Computed values

With DFT (r2SCAN), we obtain for tetragonal Nb-Ag compound Nb$_8$Ag (I4/mmm, no. 139) ((001)-plane biaxial strain: +1%) a lattice constant a of 9.868 Å, a lattice constant c of 3.356 Å, a density of 8.650 g/cm³, a mean distance to the nearest neighbour of 2.836 Å, a shortest distance from Ag to its first shell of neighbours of 2.907 Å and a longest distance from Ag to its first shell of neighbours of 3.356 Å.
Calculations on cubic Cr-Ru compound CrRu$_3$ (Pm$\bar{3}$m, no. 221) with DFT (r2SCAN) (remark: doubtful: the cells may be in different spin or electronic states, so their differences needn't come from the stated change) yield a lattice constant a of 3.742 Å, a density of 11.26 g/cm³, a mean distance to the nearest neighbour of 2.646 Å and a mean distance from Ru to its 12 nearest neighbours of 2.646 Å.
With DFT (r2SCAN), we obtain for VW (P4/nmm) a lattice constant a of 3.082 Å, a lattice constant c of 6.121 Å, a density of 13.41 g/cm³ and a mean distance to the nearest neighbour of 2.645 Å.
Measurements on unstrained Co3N (hexagonal close-packed) find a density of 7.92 g/cm³. With DFT (PBEsol), we obtain for Co3N (P6322) (-2.25% biaxial strain in the (11-20) plane) a lattice constant a of 4.418 Å, a lattice constant c of 4.177 Å, a density of 8.778 g/cm³, a mean distance to the nearest neighbour of 1.828 Å, a shortest distance from N to its first shell of neighbours of 1.828 Å and a longest distance from N to its first shell of neighbours of 1.852 Å.
With DFT (r2SCAN), we obtain for cubic Ba$_6$HfO$_8$ (barium hafnium oxide) (Fm$\bar{3}$m, no. 225) (at p = 4 GPa) a lattice constant a of 10.60 Å, a density of 6.301 g/cm³, a mean distance to the nearest neighbour of 2.407 Å, a shortest distance from Ba to its first shell of neighbours of 2.650 Å, a longest distance from Ba to its first shell of neighbours of 2.701 Å and a change in volume of -4.377 %.
With DFT (r2SCAN), we obtain for Cs2SeI4 (I4/mmm) (+2.4% biaxial strain in the (001) plane) a lattice constant a of 8.660 Å, a lattice constant c of 10.14 Å, a density of 3.722 g/cm³, a mean distance to the nearest neighbour of 3.164 Å, a shortest distance from Se to its first shell of neighbours of 2.837 Å and a longest distance from Se to its first shell of neighbours of 2.837 Å.
Calculations on triclinic Hg$_5$CdS$_2$Se$_4$ (P1, no. 1) ((001)-plane biaxial strain: -0.5%) with DFT (r2SCAN) yield a lattice constant a of 7.412 Å, a lattice constant b of 7.417 Å, a lattice constant c of 7.481 Å, a density of 7.369 g/cm³, a mean distance to the nearest neighbour of 2.595 Å and a shortest distance from Se to its first shell of neighbours of 2.658 Å.
With DFT (r2SCAN), we obtain for orthorhombic K$_2$Li$_2$SnTe$_4$ (potassium lithium tin telluride) (Fmm2, no. 42) ((001)-plane biaxial strain: +2.4%) a lattice constant a of 12.67 Å, a lattice constant b of 12.80 Å, a lattice constant c of 7.450 Å, a density of 3.964 g/cm³, a mean distance to the nearest neighbour of 2.986 Å and a shortest distance from Sn to its first shell of neighbours of 2.775 Å.
Calculations on cubic Y$_2$Sc$_6$O (yttrium scandium oxide) (Fm$\bar{3}$m, no. 225) with DFT (PBEsol) yield a lattice constant a of 9.304 Å, a density of 3.823 g/cm³ and a mean distance to the nearest neighbour of 2.459 Å.
With DFT (r2SCAN), we obtain for Cd2SeTe (R3m) (-1% uniaxial strain along [0001]) a lattice constant a of 4.504 Å, a lattice constant c of 21.78 Å, a density of 5.618 g/cm³, a mean distance to the nearest neighbour of 2.700 Å, a shortest distance from Se to its first shell of neighbours of 2.649 Å and a longest distance from Se to its first shell of neighbours of 2.708 Å.
Experimentally, PdSi (Pnma) has a = 5.617, b = 3.391, c = 6.153 Å (diffraction, on the paper's own axes). Experimentally, unstrained PdSi (MnP type, Pnma) has a density of 7.76 g/cm³. Calculations on MnP-type PdSi (Pnma, no. 62) ((100)-plane biaxial strain: -3.6%) with DFT (r2SCAN) yield a lattice constant a of 5.806 Å, a lattice constant b of 3.330 Å, a lattice constant c of 5.918 Å, a density of 7.808 g/cm³, a mean distance to the nearest neighbour of 2.422 Å and a shortest distance from Si to its first shell of neighbours of 2.422 Å.
Calculations on tetragonal V-In compound V$_2$In (I4/mmm, no. 139) ((001)-plane biaxial strain: -2%) with DFT (r2SCAN) yield a lattice constant a of 3.121 Å, a lattice constant c of 9.559 Å, a density of 7.729 g/cm³, a mean distance to the nearest neighbour of 2.598 Å, a shortest distance from In to its first shell of neighbours of 2.880 Å and a longest distance from In to its first shell of neighbours of 3.121 Å.
With DFT (PBEsol), we obtain for orthorhombic Ba$_2$Cu$_3$S$_5$ (barium copper sulfide) (Cmmm, no. 65) a lattice constant a of 4.582 Å, a lattice constant b of 23.40 Å, a lattice constant c of 4.295 Å, a density of 4.512 g/cm³, a mean distance to the nearest neighbour of 2.412 Å and a shortest distance from S to its first shell of neighbours of 2.208 Å.
In the lab, unstrained Mn2CoIn (F-43m) shows a = 6.142 Å (polycrystal, powder XRD). With DFT (r2SCAN), we obtain for cubic Mn-Co-In compound Mn$_2$CoIn (F$\bar{4}$3m, no. 216) ((111)-plane biaxial strain: -1%) (remark: not the ground state) a lattice constant a of 6.143 Å, a density of 8.129 g/cm³, a mean distance to the nearest neighbour of 2.644 Å, a shortest distance from In to its first shell of neighbours of 2.656 Å, a longest distance from In to its first shell of neighbours of 2.671 Å and a strain normal to the (111) plane of 0.679 %.
Calculations on monoclinic Pb$_3$S$_2$Se (C2/c, no. 15) with DFT (r2SCAN) yield a lattice constant a of 7.396 Å, a lattice constant b of 12.84 Å, a lattice constant c of 7.401 Å, a density of 7.670 g/cm³, a mean distance to the nearest neighbour of 2.984 Å and a β of the conventional cell of 109.5 °.
With DFT (r2SCAN), we obtain for tetragonal Ca$_2$RbCsAsSb (P4mm, no. 99) a lattice constant a of 5.275 Å, a lattice constant c of 8.479 Å, a density of 3.485 g/cm³ and a mean distance to the nearest neighbour of 3.292 Å.
Calculations on hexagonal Ca-Ru-Ga compound CaRu$_2$Ga$_3$ (P6/mmm, no. 191) with DFT (r2SCAN) yield a lattice constant a of 5.509 Å, a lattice constant c of 3.971 Å, a density of 7.180 g/cm³ and a mean distance to the nearest neighbour of 2.650 Å.
Experimentally, MgSe (P63mc) has a = 4.145, c = 6.723 Å (hexagonal). Experimentally, MgSe (rock salt, Fm-3m) has a density of 4.21 g/cm³. With DFT (r2SCAN), we obtain for B4 MgSe a lattice constant a of 4.216 Å, a lattice constant c of 6.805 Å, a density of 3.274 g/cm³, a mean distance to the nearest neighbour of 2.570 Å, a shortest distance from Se to its first shell of neighbours of 2.570 Å and a longest distance from Se to its first shell of neighbours of 2.577 Å.
Calculations on rhombohedral Al$_5$P$_4$Sb (R3m, no. 160) ((0001)-plane biaxial strain: -0.5%) with DFT (r2SCAN) yield a lattice constant a of 3.943 Å, a lattice constant c of 48.88 Å, a density of 2.881 g/cm³, a mean distance to the nearest neighbour of 2.391 Å, a shortest distance from Sb to its first shell of neighbours of 2.547 Å and a longest distance from Sb to its first shell of neighbours of 2.649 Å.
Experimentally, unstrained ZnS (α, hexagonal, P63mc) has a density of 3.98 g/cm³. With DFT (r2SCAN), we obtain for trigonal ZnS (zinc sulfide) (P3m1, no. 156) ((11$\bar{2}$0)-plane biaxial strain: +2%) a lattice constant a of 3.854 Å, a lattice constant c of 31.76 Å, a density of 4.031 g/cm³, a mean distance to the nearest neighbour of 2.346 Å, a shortest distance from S to its first shell of neighbours of 2.346 Å and a longest distance from S to its first shell of neighbours of 2.367 Å.
Calculations on orthorhombic CuAsTe (Pnma, no. 62) with DFT (r2SCAN) yield a lattice constant a of 12.34 Å, a lattice constant b of 4.187 Å, a lattice constant c of 5.740 Å, a density of 5.957 g/cm³ and a mean distance to the nearest neighbour of 2.411 Å.
With r2SCAN+D3(BJ), we obtain for monoclinic TeSe$_2$ (C2, no. 5) ((010)-plane biaxial strain: -0.75%) (remark: doubtful: two programs disagree under rev-vdW-DF2) a lattice constant a of 7.579 Å, a lattice constant b of 4.291 Å, a lattice constant c of 5.291 Å, a mean distance to the nearest neighbour of 2.483 Å, a shortest distance from Se to its first shell of neighbours of 2.425 Å and a longest distance from Se to its first shell of neighbours of 2.599 Å.
With DFT (r2SCAN), we obtain for hexagonal LaZnSi (lanthanum zinc silicide) (P$\bar{6}$m2, no. 187) a lattice constant a of 4.210 Å, a lattice constant c of 4.422 Å, a density of 5.686 g/cm³ and a mean distance to the nearest neighbour of 2.715 Å.
Calculations on tetragonal LaSnO (lanthanum tin oxide) (P4/nmm, no. 129) with DFT (r2SCAN) yield a lattice constant a of 4.091 Å, a lattice constant c of 8.411 Å, a density of 6.456 g/cm³, a mean distance to the nearest neighbour of 2.626 Å and a mean distance from Sn to its 4 nearest neighbours of 3.128 Å.
When Pt7Cu (Fm-3m) is measured, a = 7.789 Å (diffraction) and the density is 19.958 g/cm³ (kitagohaite, Ca7Ge type, calculated from X-ray cell). With DFT (r2SCAN), we obtain for cubic Pt-Cu compound Pt$_7$Cu (Fm$\bar{3}$m, no. 225) a lattice constant a of 7.807 Å, a density of 19.95 g/cm³ and a mean distance to the nearest neighbour of 2.760 Å.
Experiment gives GeSe (Pnma) a = 10.818, b = 3.833, c = 4.388 Å (powder XRD, on the paper's own axes). Experiment gives unstrained GeSe (Pnma) a density of 5.6 g/cm³. With r2SCAN+rVV10, we obtain for orthorhombic GeSe (under uniaxial strain of -0.5% in the [010] direction) a lattice constant a of 11.01 Å, a lattice constant b of 3.784 Å, a lattice constant c of 4.560 Å, a density of 5.300 g/cm³, a mean distance to the nearest neighbour of 2.556 Å and a shortest distance from Se to its first shell of neighbours of 2.556 Å.
Calculations on tetragonal GaAl$_2$N$_3$ (gallium aluminum nitride) (I4/mmm, no. 139) ((001)-plane biaxial strain: +0.8%) with DFT (r2SCAN) yield a lattice constant a of 2.924 Å, a lattice constant c of 12.24 Å, a density of 5.261 g/cm³, a mean distance to the nearest neighbour of 2.016 Å, a shortest distance from Ga to its first shell of neighbours of 2.067 Å and a longest distance from Ga to its first shell of neighbours of 2.074 Å.
Calculations on monoclinic Zn$_2$Sn$_2$Bi$_3$As (zinc tin bismuth arsenide) (C2, no. 5) with DFT (r2SCAN) yield a lattice constant a of 14.20 Å, a lattice constant b of 6.367 Å, a lattice constant c of 6.316 Å, a density of 6.927 g/cm³, a mean distance to the nearest neighbour of 2.611 Å and a β of the conventional cell of 116.0 °.
With DFT (r2SCAN), we obtain for tetragonal Zr$_2$HfSiO$_8$ (I$\bar{4}$2m, no. 121) (at p = 5 GPa) a lattice constant a of 4.927 Å, a lattice constant c of 10.34 Å, a density of 6.843 g/cm³, a mean distance to the nearest neighbour of 1.876 Å, a shortest distance from Zr to its first shell of neighbours of 2.020 Å and a longest distance from Zr to its first shell of neighbours of 2.020 Å.
With DFT (r2SCAN), we obtain for orthorhombic SrMg$_2$Ti$_2$O$_7$ (strontium magnesium titanium oxide) (Imm2, no. 44) a lattice constant a of 3.960 Å, a lattice constant b of 16.52 Å, a lattice constant c of 4.071 Å, a density of 4.290 g/cm³ and a mean distance to the nearest neighbour of 1.979 Å.
Calculations on trigonal PbCsO$_6$I (P312, no. 149) with DFT (r2SCAN) yield a lattice constant a of 5.477 Å, a lattice constant c of 6.730 Å, a density of 5.348 g/cm³, a mean distance to the nearest neighbour of 2.062 Å, a shortest distance from Cs to its first shell of neighbours of 3.078 Å and a longest distance from Cs to its first shell of neighbours of 3.078 Å.
Calculations on monoclinic Ga$_2$Au$_2$Te$_3$Se (C2, no. 5) ((001)-plane biaxial strain: -2.4%) with DFT (r2SCAN) yield a lattice constant a of 13.12 Å, a lattice constant b of 6.045 Å, a lattice constant c of 6.310 Å, a density of 7.374 g/cm³, a mean distance to the nearest neighbour of 2.556 Å and a shortest distance from Te to its first shell of neighbours of 2.614 Å.